r²SCAN+rVV10 predicts that Ni substituting for Mn in CaMn4Al8 (I4/mmm) (12.5% Ni) has a density of states within about 0.4 eV of the Fermi level of 0.475 states/eV per atom, a spin polarisation near the Fermi level of -37.05 %, a net spin moment of the cell of 19.9 μB and a largest spin moment on one atom of 3.102 μB.
rVV10 gives Cu substituting for Ni in NiSe (R-3m) (1 in 14) a substitution energy of 0.34 eV.
PBEsol predicts that substitutional S on the Sb site (S_Sb) in Rb₂SnSb₂ (#15) (substituted fraction x = 1/12) has a net spin moment of the cell of 0.986 μB and a largest spin moment on one atom of 0.100 μB.
HISS gives W₂Se₃Te (#25) a theoretical widest gap near the Fermi level of 1.307 eV and a theoretical gap between filled and empty levels of 1.307 eV.
r²SCAN+SOC gives substitutional vanadium on the W site (site 2 of 2) in TaW₃Mo₄ (#47) (substituted fraction x = 1/12) a density of states within about 0.4 eV of the Fermi level of 0.440 states/eV per atom.
HSEsol predicts that VSnS₄(110) surface (#74) (d_slab = 4.9 Å) (remark: doubtful) has an electron affinity of 5.52 eV.
LDA predicts that Pb substituting for In in Y4InSnC2 (P-6m2) (1 in 4) has a density of states within about 0.4 eV of the Fermi level of 0.520 states/eV per atom.
HSE06 gives Ti2CoGa3 (P63/mmc) (remark: doubtful: it includes the strain energy of another functional's geometry) an energy of formation of -0.46 eV per atom.
WC predicts that Sc substituting for Sr in SrWO4 (C2/c) (1 in 4) (remark: doubtful: the moment doesn't fit the electron count, so bands are partly filled on this k-mesh) has a net spin moment of the cell of 0.873 μB and a largest spin moment on one atom of 0.468 μB.
HSE06 predicts that substitutional Hf on the Sc site (Hf_Sc) (site 2 of 4) in Sc₉ZrIn₂ (#123) (5.56% Hf-doped) has a density of states within about 0.4 eV of the Fermi level of 0.911 states/eV per atom.
r²SCAN+D4 predicts that substitutional Te on the Cl site (Te_Cl) in CdC₄N₂H₄Cl₂ (#12) (substituted fraction x = 1/4) (remark: doubtful: it includes the strain energy of another functional's geometry) has a substitution energy of 3.10 eV.
r2SCAN predicts that neutral interstitial N (Nᵢ) in PdCuIn₄ (#97) (24-atom host supercell) has a largest shift of a host atom of 0.188 Å.
HISS+SOC predicts that a 2D sheet of HfZrS₂Se₂ (remark: doubtful) has an ionization potential of 6.63 eV.
HISS gives Co2AgCu (I4/mmm) a theoretical band gap of 0.00 eV.
optPBE-vdW gives a neutral Pd vacancy (V_Pd) (next to 4 Hf and 8 Pd) in HfPd₅Cu₂ (#12) (32-atom host supercell) a density of states within about 0.4 eV of the Fermi level of 0.305 states/eV per atom.
r²SCAN+D3(BJ) gives Ge4Te3SSe4 (P1) a hole mass (harmonic mean over directions) of 1.282 m_e.
r²SCAN+rVV10 gives the (110) surface of CrRh8 (I4/mmm) (11.3 Å film) a density of states within about 0.2 eV of the Fermi level of 1.167 states/eV per atom.
HSE06 gives a neutral H interstitial in Zr2RuGe2 (P4/mbm) (30-atom cell) a density of states within about 0.4 eV of the Fermi level of 0.212 states/eV per atom.
PBEsol predicts that the (110) surface of TiPdZn2 (F-43m) (4.3 Å film) has a surface energy of 1.64 J/m².
GLLB-SC gives Mg₂Ge₂PAs₃ (#5) a hole mass (harmonic mean over directions) of 0.254 m_e.
r²SCAN+D3(BJ) gives Sc₂ZrN₃(001) surface (#71) (d_slab = 4.8 Å) a surface energy of 3.31 J/m².
PET-OMat-S (machine-learned potential) predicts that Sc₂Cu₂Sn (#65) has an energy of formation of -0.45 eV per atom.
r2SCAN gives HfPt₅Pb₂ (#139) a volume of 18.3 Å³ per atom.
r2SCAN predicts that La₄AuAg₂Ga(101̄0) surface (#166) (d_slab = 6.1 Å) has a theoretical band gap of 0.00 eV.
LDA gives a neutral As vacancy (V_As) (site 3 of 8) in In₃Ga₅As₈ (#160) (48-atom simulation cell, with respect to the elemental phases) (remark: doubtful: it includes the strain energy of another functional's geometry) a defect formation energy of 3.31 eV.
r2SCAN predicts that Ti₃Cu₂Ga(110) surface (#123) (d_slab = 3.9 Å) has a mean distance to the nearest neighbour of 2.521 Å, a distance between the film's outermost nuclei of 2.155 Å and a shortest distance between two atoms of 2.445 Å.
PBEsol predicts that Rh₃InGaS₂ (#166) (remark: doubtful: the cell and its end members may not have kept one structure) has an energy of mixing from Rh3In2S2 and Rh3Ga2S2 in the R-3m structure of 5.862 meV/atom.
PET-OMat-S (machine-learned potential) predicts that substitutional Ni on the vanadium site (Ni_V) (site 1 of 3) in V₅S₈ (pentavanadium octasulfide) (#12) (substituted fraction x = 1/10) has a substitution energy of 1.54 eV.
HSE06 predicts that δ′-dititanium nitride(101) surface (#141) (d_slab = 14.9 Å) has a work function of 2.72 eV.
PBEsol predicts that Sr₂CdAg₄Ga₃ (#115) has a density of states within about 0.4 eV of the Fermi level of 0.512 states/eV per atom.
HSE06 predicts that AgGaO₂ (silver gallium oxide) (#122) has a volume of 13.7 Å³ per atom. Experimentally, AgGaO2 (Pna21) has a volume of 13.59 Å³/atom (293 K, diffraction).
vdW-DF-cx predicts that a neutral Ge vacancy (V_Ge) (5-fold site) in SrMg₄Ge₃ (#123) (32-atom simulation cell, with respect to the elemental phases) (remark: doubtful: it includes the strain energy of another functional's geometry) has a defect formation energy of 1.70 eV.